DFT results

formula; experiment; functional; remark; top zone-centre optical mode [1/cm]
4H-zinc monosulfide; ZnS (F-43m): highest zone-centre phonon = 277 cm⁻¹ (Raman scattering at room temperature); Stillinger-Weber (force field); without LO-TO splitting; 474